Simulation summary

- monoclinic PbSbO2I (C2/m, #12), ISPIN = 1: vdW-DF-cx cell volume per atom 21.5 Å^3/atom
- monoclinic NiP2 (C2/c): PBE cell volume per atom 14.9 Å^3/atom [expt.: volume 14.50 Å³/atom (diffraction)]
- monoclinic LiFeSiO4 (Pc, #7): PBE cell volume per atom 12.6 Å^3/atom
- hexagonal Hf2In3C (P6_3/mmc, #194): r2SCAN cell volume per atom 20.1 Å^3/atom
- cubic Hg3MnSe4 (P-43m, #215): r2SCAN cell volume per atom 28.4 Å^3/atom
- tetragonal KNi2Be4As2 (P4/mmm, #123): PBEsol cell volume per atom 14.1 Å^3/atom
- monoclinic NaCu2InI6 (Pm, #6): r2SCAN+rVV10 cell volume per atom 33.0 Å^3/atom
- Tl4(CO3)ICl (Pmm2): r2SCAN+rVV10 cell volume per atom 24.2 Å^3/atom
- Lu2VRe2Si4 (P21/c): PBE cell volume per atom 15.8 Å^3/atom
- rhombohedral LiBe3O3F (R-3m, #166): r2SCAN cell volume per atom 7.1 Å^3/atom
- monoclinic Li2SO4·H2O (P2_1, #4): r2SCAN+rVV10 cell volume per atom 9.9 Å^3/atom [expt.: volume 10.33 Å³/atom (diffraction)]
- rhombohedral Gd2Co5B2 (R-3m, #166): r2SCAN cell volume per atom 12.5 Å^3/atom
- KNa5O3 (P3m1): HSE06 cell volume per atom 15.7 Å^3/atom
- rhombohedral Y2NbReN6 (R3, #146): r2SCAN cell volume per atom 12.4 Å^3/atom
- otavite (CdCO3): r2SCAN cell volume per atom 11.5 Å^3/atom [expt.: volume 11.39 Å³/atom (diffraction)]
- trigonal PrIr2O6 (P-31m, #162): PBE cell volume per atom 13.7 Å^3/atom
- monoclinic Bi5Re2O12 (C2/m, #12): PBEsol cell volume per atom 14.4 Å^3/atom
- orthorhombic Pr3Zn11 (Immm, #71): PBE cell volume per atom 20.4 Å^3/atom
- LiCo2Sb3As3 (R-3): PBE cell volume per atom 19.1 Å^3/atom
- orthorhombic Co8P (Cmmm, #65): r2SCAN cell volume per atom 11.0 Å^3/atom
- orthorhombic HfGeO4 (Cmcm, #63): PBE cell volume per atom 13.5 Å^3/atom [expt.: HfGeO4 (I41/a): volume 10.34 Å³/atom (diffraction)]
- Na2AgHgF7 (Imma): HSE06 cell volume per atom 14.9 Å^3/atom
- triclinic Cr5V3O16 (P1, #1): r2SCAN+U cell volume per atom 9.8 Å^3/atom
- rhombohedral CsS3I (R3m, #160): r2SCAN cell volume per atom 33.5 Å^3/atom
- NaHSO4 (P21/c): r2SCAN+rVV10 cell volume per atom 11.8 Å^3/atom
- orthorhombic MgNiGe (Pnma, #62): r2SCAN cell volume per atom 14.9 Å^3/atom [expt.: volume 15.25 Å³/atom (293 K, diffraction)]
- orthorhombic BaHgGeS4 (Ama2, #40): r2SCAN+rVV10 cell volume per atom 26.5 Å^3/atom
- rhombohedral NiPtTe3 (R-3m, #166): r2SCAN+rVV10 cell volume per atom 22.9 Å^3/atom
- orthorhombic ZrOF2 (Imma, #74): PBE cell volume per atom 13.5 Å^3/atom
- tetragonal KCoO2 (I-42d, #122): r2SCAN+rVV10 cell volume per atom 14.3 Å^3/atom [expt.: KCoO2 (P4/nmm): volume 14.36 Å³/atom (diffraction)]
- tetragonal K2PtBr4 (P4/mmm, #123): r2SCAN+rVV10 cell volume per atom 32.5 Å^3/atom
- monoclinic Mg3Cd3Bi4 (Pm, #6): r2SCAN cell volume per atom 28.4 Å^3/atom